Computed values

## trigonal GeSiTe3 [P-31m, trigonal]
r2SCAN+D4 results
mean atomic volume: 29.3 Å³/atom

## monoclinic Ca4Ni2RuC5 [C2, monoclinic]
DFT-r2SCAN results
mean atomic volume: 16.1 Å³/atom

## ZnIn2Se4 [P-3m1]
HSE06+D3 results
mean atomic volume: 25.3 Å³/atom
lab value: ZnIn2Se4 (I-4): volume 26.60 Å³/atom (diffraction)

## trigonal Tl2MoO4
DFT-r2SCAN results
mean atomic volume: 19.8 Å³/atom
lab value: volume 19.68 Å³/atom (350 K, diffraction)

## cubic Be2C [Fm-3m, cubic]
r2SCAN+rVV10 results
mean atomic volume: 6.7 Å³/atom
lab value: volume 6.77 Å³/atom (diffraction)

## monoclinic NaP2 [C2/m, monoclinic]
DFT-r2SCAN results
mean atomic volume: 21.3 Å³/atom

## tetragonal NbNi5Cu2 [I4/mmm, tetragonal]
DFT-r2SCAN results
mean atomic volume: 11.5 Å³/atom

## CuAu-type CuInS2
DFT-r2SCAN results
mean atomic volume: 21.2 Å³/atom
lab value: CuInS2 (I-42d): volume 21.20 Å³/atom (diffraction)

## rhombohedral Mg3Rh3Sn [R-3m, rhombohedral]
DFT-r2SCAN results
mean atomic volume: 17.0 Å³/atom

## orthorhombic NdScTe3 [Cmcm, orthorhombic]
r2SCAN+rVV10 results
mean atomic volume: 30.4 Å³/atom

## orthorhombic HfCu [Cmcm, orthorhombic]
rev-vdW-DF2 results
mean atomic volume: 16.8 Å³/atom

## monoclinic LiVO3 [C2/c]
r2SCAN+U results
mean atomic volume: 11.6 Å³/atom

## hexagonal Na2MgSn [P63/mmc, hexagonal]
DFT-r2SCAN results
mean atomic volume: 27.6 Å³/atom
lab value: volume 27.85 Å³/atom (293 K, diffraction)

## orthorhombic Cr2Mo3O12 [Pbcn]
r2SCAN+U results
mean atomic volume: 16.1 Å³/atom

## hexagonal YGaO3 [P63cm, hexagonal]
DFT-r2SCAN results
mean atomic volume: 12.3 Å³/atom

## trigonal PbTe2 [P-3m1, trigonal]
optB86b-vdW results
mean atomic volume: 33.1 Å³/atom

## chalcopyrite CuAlSe2
r2SCAN+rVV10 results
mean atomic volume: 21.4 Å³/atom
lab value: volume 21.54 Å³/atom (diffraction)

## tetragonal CrSbO4 [I41md, tetragonal]
r2SCAN+U results
mean atomic volume: 10.8 Å³/atom

## monoclinic LiTlCdSe3 [Cm, monoclinic]
r2SCAN+rVV10 results
mean atomic volume: 27.3 Å³/atom

## orthorhombic Y(OH)S [Pnma, orthorhombic]
DFT-r2SCAN results
mean atomic volume: 13.9 Å³/atom

## orthorhombic LiTlPbO4 [Imma, orthorhombic]
DFT-HSE06 results
mean atomic volume: 14.2 Å³/atom

## monoclinic Ti2Cr2C3 [C2/m, monoclinic]
DFT-r2SCAN results
mean atomic volume: 10.5 Å³/atom

## monoclinic Cs2GeSe3 [C2/m, monoclinic]
r2SCAN+rVV10 results
mean atomic volume: 37.0 Å³/atom

## hexagonal RaSc(BO3)F2 [P-62c, hexagonal]
DFT-r2SCAN results
mean atomic volume: 13.7 Å³/atom

## trigonal Bi4MgTe7 [P-3m1, trigonal]
DFT-HSE06 results
mean atomic volume: 34.6 Å³/atom

## Ti4MoC4N [R-3m]
r2SCAN+rVV10 results
mean atomic volume: 10.0 Å³/atom

## In4Sb3P [I-42m]
DFT-HSE06 results
mean atomic volume: 32.4 Å³/atom

## trigonal LiCu2Se2 [P-3m1, trigonal]
DFT-r2SCAN results
mean atomic volume: 17.5 Å³/atom

## Sr4Te3 [R-3m]
optB86b-vdW results
mean atomic volume: 40.2 Å³/atom

## tetragonal Ag2InGaTe4 [I-4, tetragonal]
r2SCAN+rVV10 results
mean atomic volume: 31.8 Å³/atom

## Zn5Te4S [R3m]
DFT-r2SCAN results
mean atomic volume: 26.8 Å³/atom

## AuBi2 [I4/mmm]
r2SCAN+rVV10 results
mean atomic volume: 25.9 Å³/atom